First-principles data

Q: What does revPBE give for indium bismuthide (InBi) in #129?
A: The electronic density of states near the Fermi level (within about 0.4 eV) is 0.302 states/eV per atom.

Task: estimate the DFT (r2SCAN) result for a gold substitutional on rhodium (AuRh) in Rh<sub>2</sub>Ru<sub>5</sub> in #12 (1-in-10 replacement).
Answer: electronic density of states near the Fermi level (within about 0.4 eV) 1.025 states/eV per atom

Task: estimate the PBE+D3(BJ) result for PtTe2 in C2/m.
Answer: electronic density of states near the Fermi level (within about 0.4 eV) 0.385 states/eV per atom, isotropically averaged Drude plasma energy 4.957 eV and mean ρ<sub>0</sub> × λ over crystal directions 15.35 10⁻¹⁶ Ω m²
Measurements on PtTe2 (P-3m1) find a plasma energy of 3.43 eV (in the basal plane, 10 K, Drude-Lorentz fit to infrared conductivity).

Task: estimate the DFT (PBEsol) result for CsCl-type OsZr.
Answer: electronic density of states near the Fermi level (within about 0.4 eV) 0.237 states/eV per atom

Q: What does DFT (r2SCAN) give for 1T-niobium disulfide in #164?
A: The electronic density of states near the Fermi level (within about 0.4 eV) is 0.511 states/eV per atom.

Q: What does DFT (PBE) give for NiAl in R-3m (under +1.6% of biaxial strain in the (0001) plane ({111} on the underlying cubic axes))?
A: The electronic density of states near the Fermi level (within about 0.4 eV) is 0.503 states/eV per atom.

Task: estimate the DFT (PBEsol) result for a lead substitutional on bismuth (PbBi) in BiRh<sub>2</sub> in #225 (1-in-8 replacement).
Answer: electronic density of states near the Fermi level (within about 0.4 eV) 0.576 states/eV per atom

Task: estimate the GFN1-xTB (tight binding) result for S<sub>2</sub>Se<sub>6</sub>TaW<sub>2</sub>Zr in #6 (remark: doubtful: it relaxed to a cell whose proportions differ from the given one's by over 8%).
Answer: electronic density of states near the Fermi level (within about 0.4 eV) 0.552 states/eV per atom and formation energy referenced to the Pmm2 phases of TaW<sub>2</sub>ZrS<sub>8</sub> and TaW<sub>2</sub>ZrSe<sub>8</sub> -4.467 meV per atom